DFT results

crystal & space group & case & functional & theoretical smallest direct gap [eV] & observed \\
\hline
WMoO6 & Cmm2 & +2% [100] uniaxial strain, lateral dimensions fixed & vdW-DF-C09 & 1.188 & - \\
HfZrO4 & P-4m2 & +2.4% biaxial strain in the (100) plane & GW (G0W0 from PBE) & 5.881 & - \\
rock salt scandium mononitride & Fm-3m & - & HSE & 2.012 & smallest direct gap 2.1 eV (rock-salt) \\
Ba2AlTaO6 & P4/mmm & +5.4% shear strain between [100] and [001] & r²SCAN & 1.580 & - \\
rock salt silver(I) chloride & Fm-3m & - & GFN1-xTB (tight binding) & 3.124 & smallest direct gap 5.1 eV (roughly, at an unstated temperature, from the absorption edge) \\
In3Ga2AlN6 & P3m1 & shear strain of +1.5% between the [11-20] and [1-100] directions & PBE0@PBE & 2.092 & - \\
Ga5P2As3 & I-4m2 & [100] axis strained uniaxially by -1% & GGA-PBE & 0.639 & unstrained GaAs0.6P0.4 (alloy, F-43m): band gap 1.91 eV (300 K) \\
ScBiO4 & I-4 & - & r²SCAN & 2.787 & - \\
orthorhombic magnesium germanium nitride & Pna21 & biaxial ε∥ = +2%, (100) plane & optB88-vdW & 2.350 & MgGeN2 (Pna21): band gap 4.28 eV (film, optical transmittance) \\
indium(I) bromide & Cmcm & - & r²SCAN & 1.631 & smallest direct gap 2.33 eV (2 K, polarised reflection) \\
GaAlB2N4 & Amm2 & [100] axis strained uniaxially by -1% & DFT-LDA & 3.141 & - \\
HTaO3 & R-3 & - & PBE0@PBE & 5.425 & - \\